First-principles data

yttrium boride (Y$_6$B) [R$\bar{3}$, rhombohedral] (NM calculation) was studied in r2SCAN meta-GGA, where its mean atomic volume equals 30.8 Å3/atom.
Sr2BeO3 [C2/c] was studied in r²SCAN+rVV10, where its mean atomic volume equals 14.5 Å3/atom.
scandium gallium aluminum phosphide (ScGa$_{11}$Al$_4$P$_{16}$) [I$\bar{4}$2m, tetragonal] was studied in r²SCANh, where its mean atomic volume equals 20.6 Å3/atom.
Within r2SCAN meta-GGA, lanthanum zirconium oxide (La$_2$ZrO$_5$) [C2/c, monoclinic] (NM calculation) is found to have a mean atomic volume of 15.3 Å3/atom.
Within r²SCANh, Cu$_{16}$InGa$_{15}$Te$_{16}$S$_{16}$ [P1, triclinic] is found to have a mean atomic volume of 22.8 Å3/atom.
calcium indium oxide (Ca$_4$In$_6$O$_{13}$) [Iba2, orthorhombic] was studied in HSE06 hybrid DFT, where its mean atomic volume equals 14.0 Å3/atom.
neodymium copper oxide (Nd$_4$Cu$_2$O$_7$) [C2/m, monoclinic] was studied in r2SCAN meta-GGA, where its mean atomic volume equals 14.8 Å3/atom.
Within r²SCAN+D4, CdSb4Se7 [P-3m1] is found to have a mean atomic volume of 26.6 Å3/atom.
manganese hafnium zirconium oxide (MnHf$_7$Zr$_8$O$_{32}$) [Fmm2, orthorhombic] was studied in r2SCAN meta-GGA, where its mean atomic volume equals 11.2 Å3/atom.
Sb7(PF6)F34 [P-1] was studied in rev-vdW-DF2, where its mean atomic volume equals 14.6 Å3/atom.
SnS (tin(II) sulfide) [Pnma, orthorhombic] was studied in HSE06+D3, where its mean atomic volume equals 23.1 Å3/atom. Measurements on it find a volume of 24.19 Å³/atom (diffraction).
CsCl-type ScAg was studied in r2SCAN meta-GGA, where its mean atomic volume equals 19.9 Å3/atom. Experiment gives ScAg (Pm-3m) a volume of 19.86 Å³/atom (diffraction).
TlAg$_7$Cd$_4$Ge$_4$S$_{16}$ [P1, triclinic] was studied in r²SCANh, where its mean atomic volume equals 23.4 Å3/atom.
Eu4H9 [I4/mmm] was studied in r2SCAN meta-GGA, where its mean atomic volume equals 13.1 Å3/atom.
Within r2SCAN meta-GGA, GdAg$_2$ intermetallic [I4/mmm, tetragonal] is found to have a mean atomic volume of 21.8 Å3/atom. As measured, GdAg2 (I4/mmm) has a volume of 21.84 Å³/atom (diffraction).
Within r2SCAN meta-GGA, PdAg$_2$Au$_2$ intermetallic [P$\bar{1}$, triclinic] is found to have a mean atomic volume of 16.9 Å3/atom.
Within r²SCAN+rVV10, RbYS2 [R-3m] is found to have a mean atomic volume of 27.0 Å3/atom. When RbYS2 (R-3m) is measured, the volume is 26.95 Å³/atom (302 K, diffraction).
Pb$_3$V$_2$O$_8$ (lead(II) orthovanadate) [P2$_1$/c, monoclinic] was studied in r2SCAN meta-GGA, where its mean atomic volume equals 15.5 Å3/atom. When Pb3V2O8 (R-3m) is measured, the volume is 16.27 Å³/atom (diffraction).
Cu$_{16}$MgCd$_7$Sn$_8$S$_{32}$ [I$\bar{4}$2m, tetragonal] was studied in r²SCANh, where its mean atomic volume equals 21.1 Å3/atom.
Within r²SCAN+U, calcium bismuth molybdenum oxide (Ca$_{16}$BiMo$_{15}$O$_{48}$) [P1, triclinic] is found to have a mean atomic volume of 12.2 Å3/atom.
hexagonal ε-niobium mononitride was studied in r2SCAN meta-GGA, where its mean atomic volume equals 10.7 Å3/atom. As measured, NbN (Fm-3m) has a volume of 10.47 Å³/atom (diffraction).
CuAu-type NaBi was studied in r²SCAN+rVV10, where its mean atomic volume equals 27.7 Å3/atom.
TaMnPt$_2$ intermetallic [I4/mmm, tetragonal] was studied in r2SCAN meta-GGA, where its mean atomic volume equals 15.2 Å3/atom.
Ag2CdGeTe4 [I-4] was studied in r2SCAN meta-GGA, where its mean atomic volume equals 32.3 Å3/atom.
Zr3TiZn4 [P4/mmm] was studied in r2SCAN meta-GGA, where its mean atomic volume equals 17.6 Å3/atom.
hafnium zirconium carbide (HfZrC) [Imma, orthorhombic] was studied in r2SCAN meta-GGA, where its mean atomic volume equals 16.9 Å3/atom.
silver tin selenide (AgSn$_3$Se$_4$) [Cmmm, orthorhombic] was studied in r²SCAN+rVV10, where its mean atomic volume equals 24.7 Å3/atom.
Within r²SCAN+rVV10, bismuth sulfide (Bi$_3$S$_4$) [R$\bar{3}$m, rhombohedral] is found to have a mean atomic volume of 26.2 Å3/atom.
Within r2SCAN meta-GGA, titanium iron germanide (Ti$_{16}$Fe$_{15}$Ge) [Fm$\bar{3}$m, cubic] is found to have a mean atomic volume of 13.6 Å3/atom.
ordered Zr$_{0.5}$Ti$_{0.5}$N [R$\bar{3}$m, rhombohedral] was studied in DFT (PBEsol), where its mean atomic volume equals 10.6 Å3/atom.
Within r2SCAN meta-GGA, LaHg$_3$ intermetallic [P6$_3$/mmc, hexagonal] is found to have a mean atomic volume of 25.9 Å3/atom.
Within r2SCAN meta-GGA, MnRhAl$_2$ intermetallic [P4/mmm, tetragonal] is found to have a mean atomic volume of 13.4 Å3/atom.